Q: What does optB88-vdW give for HgSe2Zn in P3m1?
A: The volume per atom is 27 A^3/atom.

Q: What does PET-OMAD-S (machine-learned potential) give for AlInSb2 in P3m1 (+1% uniaxial strain along [11-20])?
A: The strain energy per atom is 0.535 meV/atom and the uniaxial tensile stress (negative in compression) is 0.570 GPa.

Task: estimate the DFT-PBEsol result for BrClI2In4 in Cm (at 0.5 GPa).
Answer: volume per atom 31 A^3/atom

Task: estimate the DFT-PBE result for Ba2InNbO6 in P4/mmm (+1% biaxial strain in the (001) plane).
Answer: strain energy per atom 2.323 meV/atom and mean in-plane stress σ∥ (positive = tensile) 2.755 GPa

Task: estimate the DFT (LDA) result for KLiS2 in P6_3/mmc.
Answer: computed direct band gap 1.700 eV

Task: estimate the DFT-PBE result for AsCaNbO6 in P312 (on the lattice of PbNbAsO6).
Answer: average nearest-neighbor distance ⟨dNN⟩ 1.980 Å and mean Ca-site bond distance (CN = 6) 2.562 Å

Task: estimate the DFT-PBEsol result for CSi2 in Imma (at 3 GPa).
Answer: computed Eg 0.0 eV

Q: What does PBE+D3(BJ) give for BiSb3Se2Te4 in R3m?
A: The unit cell dimension a is 4.219 Å, the c lattice constant is 58.62 Å, the theoretical density is 6.849 g/cm^3 and the average nearest-neighbor distance ⟨dNN⟩ is 2.988 Å.

Task: estimate the PET-MAD-S 1.6 (machine-learned potential) result for Br3I3Rb2Sn in Fmm2.
Answer: lowest zone-center optical phonon frequency (negative if imaginary) -30.64 cm⁻¹

Task: estimate the GLLB-SC result for S2SeZn3 in P3m1 (+1.2% biaxial strain in the (11-20) plane).
Answer: electron effective mass 0.16 mₑ

Q: What does EAM (force field) give for Au6PdPt in P4/mmm (-1.2% biaxial strain in the (001) plane)?
A: The volume per atom is 16 A^3/atom.

Task: estimate the DFT-PBE result for hexagonal nickel monoselenide in P6_3/mmc (+1% biaxial strain in the (0001) plane).
Answer: volume per atom 16 A^3/atom
Measurements on unstrained NiSe (P63/mmc) find a volume of 15.51 Å³/atom (diffraction).

Task: estimate the rSCAN result for Bi2Ge2Te5 in R3m (+0.75% biaxial strain in the (0001) plane).
Answer: computed Eg 0.4 eV

Task: estimate the DFT-PBEsol result for ilmenite-type SnMnO3 in R-3.
Answer: volume per atom 12 A^3/atom
In experiments on it, the volume is 12.02 Å³/atom (diffraction).

Task: estimate the vdW-DF-cx result for SiTa in I-4m2.
Answer: density of states N(E) averaged over approximately EF ± 0.2 eV 0.501 states/eV per atom

Task: estimate the GFN1-xTB (tight binding) result for C6GeSi5 in P3m1 (-1.5% uniaxial strain along [11-20]).
Answer: electron effective mass 0.66 mₑ